Computed values

According to HSE06, LiCo4AlO8 (F-43m) has a calculated band-gap energy of 4.01 eV.
According to r2SCAN, Ru₃B₅ (P6̄m2, no. 187) has a calculated density of 8.08 g/cm³, an energy relative to competing phases of 6 meV per atom, a cohesive energy per atom of 6.56 eV/atom and a N(EF) of 0.23 per eV per atom.
At the r2SCAN level, CsK₃AuSb (Cmcm, no. 63) shows an enthalpy of formation of -0.45 eV/atom.
According to HSE06, CuZnP (F-43m) (remark: without LO-TO splitting) has an ω_max(Γ) of 213 cm⁻¹.
At the r2SCAN level, ThPt₂ (I4/mmm, no. 139) shows a total magnetic moment per atom of 0.00 Bohr magnetons per atom.
At the r2SCAN level, Rh₂Ga₉ (Pc, no. 7) shows an average volume per atom of 16.3 Å3/atom. Experiment gives Rh2Ga9 (Pc) a volume of 16.40 Å³/atom (diffraction).
At the PBEsol level, La2CF (P-3m1) shows a ρph(300 K) along the most conductive axis of 106.53 micro-ohm cm, an electrical resistivity anisotropy ratio (max/min) of 5.02, a phonon contribution to the electrical resistivity at 77 K (Ziman formula) of 20.30 micro-ohm cm, a phonon-limited (1/ρ)(dρ/dT) at T = 300 K of 0.38 % per K, a Drude scattering time τ at 300 K of 7.8 fs and a ħω_p (PBEsol) of 2.08 eV.
According to r2SCAN, LaZnSbO (P4/nmm, no. 129) has a calculated density of 6.62 g/cm³, an energy relative to competing phases of -80 meV per atom and a cohesive energy per atom of 4.64 eV/atom.
At the PBEsol, at 300 K with vibrations level, Ge₂P (F4̄3m, no. 216) shows a mean atomic volume at T = 300 K from the PBEsol functional with lattice vibrations of 21.74 Å3/atom.
According to r2SCAN, KZnScTe₃ (Cmcm, no. 63) has a high-frequency dielectric constant ε∞ of 7.15, a min. optical phonon freq. of 37 cm⁻¹, a highest phonon frequency at Γ with the non-analytical term correction of 244 cm⁻¹, a highest principal index of refraction of 2.88 and a largest principal Born effective charge of Sc of 4.96 e.
According to r2SCAN, α-LaS₂ has a conduction-band density of states effective mass of 0.45 m0, a m*e along the lightest axis of 0.38 m0, an effective electron mass mn* in the direction of largest mass of 0.64 m0, an interband spacing to the next-higher band at the electron band edge of 1.32 eV, a hole DOS mass of 1.95 m0 and a minimum eigenvalue of the hole effective-mass tensor of 0.31 m0.
At the r2SCAN level, Mg2PdIn2 (P4mm) shows a total magnetic moment per atom of 0.00 Bohr magnetons per atom.
At the r2SCAN level, LaMg₄Cu (P6̄2m, no. 189) shows a calculated density of 3.56 g/cm³, an energy relative to competing phases of 11 meV per atom, a cohesive energy per atom of 2.57 eV/atom and a N(EF) of 0.63 per eV per atom.
According to r2SCAN, NaAgY₂S₄ (P2/m, no. 10) has an average volume per atom of 22.0 Å3/atom.
According to r2SCAN, Li15Cu8Sn6 (P-3) has an α_sol (flat surface) of 39 %, a quasi-static Q_LSPR (−ε1/ε2) at 633 nm of 0.00, an optical reflectivity at a wavelength of 633 nm of 44 %, a visible light transmittance of a film 10 nm thick of 33 %, a polarization-dependent reflectance difference (633 nm) of 0 points and an intermediate-to-maximum principal plasma frequency ratio of 1.
At the r2SCAN+rVV10 level, SrThN₂ (I4₁/amd, no. 141) shows an average volume per atom of 18.0 Å3/atom.